Computed values

[PET-OMAD-S (machine-learned potential)] Mo3Ag (Pm-3m): bulk modulus B_0 = 231 GPa
[SevenNet-0 (machine-learned potential)] AgCuAl (P3m1, No. 156): bulk modulus B_0 = 106 GPa
[DFT-PBEsol] LaNi2B2C (I4/mmm): bulk modulus B_0 = 181 GPa
[DFT-PBEsol] CaGaSiH (P3m1, No. 156): bulk modulus B_0 = 59 GPa
[PET-OMAD-S (machine-learned potential)] fcc La (Fm-3m, No. 225): bulk modulus B_0 = 28 GPa [experiment: bulk modulus 23.1 GPa (fcc)]
[PET-OMAD-S (machine-learned potential)] YVO4 (I41/amd, No. 141): bulk modulus B_0 = 133 GPa [experiment: bulk modulus 130 GPa (powder, high-pressure X-ray diffraction in nitrogen)]
[PET-OMAD-S (machine-learned potential)] Hf4CN3 (Pm-3m): bulk modulus B_0 = 260 GPa
[DFT (LDA)] Cd3HgSe4 (P-43m, No. 215): bulk modulus B_0 = 58 GPa
[DFT (r2SCAN)] TaRuGe (P4/nmm): bulk modulus B_0 = 191 GPa
[DFT (r2SCAN)] TaMoC2 (P-6m2, No. 187): bulk modulus B_0 = 332 GPa
[DFT-PBE] rock-salt CaS (Fm-3m): bulk modulus B_0 = 57 GPa [experiment: bulk modulus 56.7 GPa (oldhamite, XRD under pressure)]
[DFT-PBEsol] CsCl (F-43m, No. 216): bulk modulus B_0 = 10 GPa [experiment: CsCl (phase not stated): bulk modulus 18.2 GPa (adiabatic)]